DFT results

Calculations on cubic protactinium metal (Fm-3m, no. 225) with r²SCAN yield a cell volume per atom of 25 Å^3/atom. Experimentally, Pa (I4/mmm) has a volume of 24.94 Å³/atom (diffraction).
With r²SCAN+rVV10, we obtain for monoclinic iridium diboride (C2/m, no. 12) a cell volume per atom of 9 Å^3/atom.
Calculations on tetragonal YMn2Si2 (I4/mmm, no. 139) with r²SCAN yield a cell volume per atom of 16 Å^3/atom.
With r²SCAN+rVV10, we obtain for tetragonal CsSrSb (P4/nmm, no. 129) a cell volume per atom of 47 Å^3/atom.
With r²SCAN, we obtain for Cr3Si-type Mo3Be a cell volume per atom of 14 Å^3/atom.
Calculations on orthorhombic Ag5Ga5Te6S4 (C222, no. 21) with r²SCAN+rVV10 yield a cell volume per atom of 26 Å^3/atom.
Calculations on Zr2Ir9Pt4Al5 (P4/mmm) with r²SCAN yield a cell volume per atom of 15 Å^3/atom.
With r²SCAN+rVV10, we obtain for trigonal Au3Bi5Sb (P31m, no. 157) a cell volume per atom of 27 Å^3/atom.
Calculations on RuRhAs2 (Pmn21) with r²SCAN yield a cell volume per atom of 15 Å^3/atom.
With HSE06+D3, we obtain for tetragonal zirconium nitride fluoride (P4/nmm, no. 129) a cell volume per atom of 13 Å^3/atom.
With r²SCAN, we obtain for trigonal Mg2(CN2)Cl2 (P-3m1, no. 164) a cell volume per atom of 16 Å^3/atom.
With r²SCAN, we obtain for tetragonal ThNiPN (P4/nmm, no. 129) a cell volume per atom of 16 Å^3/atom.
With r²SCAN, we obtain for hexagonal ThIrP (P6_3/mmc, no. 194) a cell volume per atom of 20 Å^3/atom.
With r²SCAN, we obtain for orthorhombic Sr2Pd2Al (Fdd2, no. 43) a cell volume per atom of 25 Å^3/atom. In the lab, Sr2Pd2Al (Fdd2) shows a volume of 24.52 Å³/atom (293 K, diffraction).
With r²SCAN, we obtain for rhombohedral LiBeN (R-3m, no. 166) a cell volume per atom of 7 Å^3/atom. Experimentally, LiBeN (P21/c) has a volume of 8.58 Å³/atom (diffraction).
Calculations on orthorhombic ThTc2B2 (Fddd, no. 70) with PBEsol yield a cell volume per atom of 15 Å^3/atom.